formula	symmetry	functional	remark	result	expt.
sodium perchlorate (NaClO4)	Pnma, no. 62	hybrid DFT (HSE06)	-	calculated lowest direct bandgap 7.66 eV	-
ZrCuSiAs-type AsLaOZn	-	r²SCANh	-	calculated lowest direct bandgap 1.41 eV; calculated electronic band gap Eg with SOC included 1.31 eV; ρ 6.44 g/cc; energy above the lowest-energy combination of other phases -134 meV atom⁻¹	optical gap 1.5 eV (direct allowed; weak absorption tail below 3 eV, assigned with bulk data and calculations, optical absorption), band gap 1.5 eV (tetragonal ZrCuSiAs-type, quoted from earlier work)
MoO12Y6	R-3, no. 148	hybrid DFT (HSE06)	-	calculated lowest direct bandgap 3.69 eV; calculated electronic band gap Eg with SOC included 3.61 eV	-
Li2VF6	P42/mnm	hybrid DFT (HSE06)	-	calculated lowest direct bandgap 3.48 eV	-
Li2ErCuBr6	C2	HSEsol	4f levels left out	calculated lowest direct bandgap 4.37 eV; calculated electronic band gap Eg with SOC included 4.17 eV	-
silicon disulfide (SiS2)	P2_1/c, no. 14	hybrid DFT (HSE06)	-	calculated lowest direct bandgap 4.29 eV	-
Hg2BeTe3	Cmc21	hybrid DFT (HSE06)	-	calculated lowest direct bandgap 1.22 eV	-
F6HgNa2	Pnnm, no. 58	hybrid DFT (HSE06)	-	calculated lowest direct bandgap 3.19 eV	-
dithallium tritelluride (Tl2Te3)	C2/c, no. 15	hybrid DFT (HSE06)	-	calculated lowest direct bandgap 1.18 eV	band gap 0.68 eV
Cs3SbS3	P213	hybrid DFT (HSE06)	-	calculated lowest direct bandgap 3.60 eV; calculated electronic band gap Eg with SOC included 3.49 eV	-
EuGeLi2S4	I-42m, no. 121	hybrid DFT (HSE06)	-	calculated lowest direct bandgap 2.19 eV	-
Gd2Ti2O5Te2	I4/mmm	hybrid DFT (HSE06)	-	calculated lowest direct bandgap 0.06 eV	-